Simulation summary

PBE predicts that InGaTe2 [I222] (-4.5% biaxial strain in the (001) plane) has an a-axis length of 6.691 angstrom, a b-axis length of 8.020 angstrom, a cell length c of 8.920 angstrom, a volumetric mass density of 6.101 g cm⁻³, an average nearest-neighbor distance of 2.860 angstrom and a shortest Te–neighbor distance in the first coordination shell of 2.673 angstrom. r2SCAN gives Mn₂YLiF₈ [I422, #97] a largest on-site spin moment of 4.650 μ_B. PBE+D3(BJ) gives As [Cmce, orthorhombic] (+1.5% uniaxial strain along [001]) a cell volume per atom of 21.9 Å³/atom. In experiments on unstrained As (Cmce), the volume is 22.13 Å³/atom (diffraction). HSE06 predicts that Cd$_3$HgSTe$_3$ [Imm2, orthorhombic] has a computed E$_{gap}$ of 1.09 eV. r2SCAN predicts that GaNbO$_4$ [P$\bar{4}$m2, tetragonal] (remark: doubtful) has an electron effective mass of 0.76 m₀. rev-vdW-DF2 gives Cu$_3$S$_2$Se [P$\bar{6}$m2, hexagonal] (-2.4% uniaxial strain along [0001]) a density of states within about 0.4 eV of the Fermi energy of 0.321 states/eV per atom. PBE gives CdMnSeTe [Cm, monoclinic] (+1.5% uniaxial strain along [100]) a largest on-site spin moment of 4.090 μ_B. rSCAN predicts that a sheet of SnGeSeTe (-0.8% uniaxial strain along a shortest lattice vector) (remark: doubtful) has an electron affinity of 3.36 eV. PBE+D3(BJ) gives TiSn$_2$S$_6$ [P$\bar{3}$m1, trigonal] (+1.6% biaxial strain in the (0001) plane) (remark: doubtful) an electron effective mass of 1.06 m₀. WC predicts that KGaSnO4 [P63] has a computed E$_{gap}$ of 2.31 eV. PBE predicts that Ta2AsP [Imm2] (-1% biaxial strain in the (001) plane) has a cell volume per atom of 16.6 Å³/atom. LDA gives hcp Ru [P63/mmc] a density of states within about 0.2 eV of the Fermi energy of 0.744 states/eV per atom and a Fermi velocity averaged over the Fermi surface of 7.189 10⁵ m/s.